Computed values

Within r2SCAN, HgZnSeS (space group I212121) is found to have an electronic permittivity by r2SCAN of 7.99.
the magnesium beryllium sulfide MgBeS2 (space group I-42d) (wavelength: 248, thickness: 2000, diameter: 50, bias: 3, gap: HSE06, bands: semilocal) was studied in a photodiode's simulation (drift-diffusion, with HSE06's gap and AMSET on r2SCAN's bands), where its photodiode bandwidth equals 2.62 GHz, its quantum efficiency at 248 nm equals 3 %, its bandwidth-efficiency product equals 0.07 GHz and its saturation current density equals 367.1 A/cm².
Within r2SCAN, ScTeSe (space group P-1) is found to have a density of 5.31 g/cm³, an energy above competing phases of 107 meV/atom and a cohesive energy of 4.33 eV/atom.
Within r2SCAN, Sc3P2S (space group P63/mmc) is found to have a formation energy of -1.9 eV per atom.
Within BSE on r2SCAN, PHF4 (space group Fmm2) is found to have a linear dichroism of the P K edge of 1.59 Mb and a depth of the P K edge's first peak under the conduction band by the Bethe-Salpeter equation of 6.4 eV.
Within r2SCAN+rVV10, Nb4PTe4 (space group Pbam) is found to have a formation energy of -0.7 eV per atom.
Within r2SCAN, the nickel germanide Ni3Ge2 (space group P-6m2) is found to have a shear modulus of 63 GPa and a Young's modulus of 169 GPa.
ordered Cd0.5Zn0.5Br2 (space group I41cd) was studied in r2SCAN, where its net magnetic moment equals 0.0 μB per atom.
TiS (space group I41md) was studied in r2SCAN, where its density equals 4.48 g/cm³, its energy above competing phases equals 9 meV/atom, its cohesive energy equals 5.46 eV/atom and its states at Fermi level equals 0.05 per eV per atom. As measured, TiS (P63/mmc) has a density of 4.57 g/cm³ (x-ray).
ScZr2N3F2 (space group Cmcm) was studied in r2SCAN, where its net magnetic moment equals 0.0 μB per atom.
the calcium tungsten oxide Ca3WO6 (space group P21/c) was studied in r2SCANh, where its formation energy equals -3.0 eV per atom. Experiment gives it a formation enthalpy of -2930 kJ/mol (298 K, thermochemical tables).
KNa2PO4 (space group P21/c) was studied in HSE06, where its calculated least direct gap equals 6.13 eV.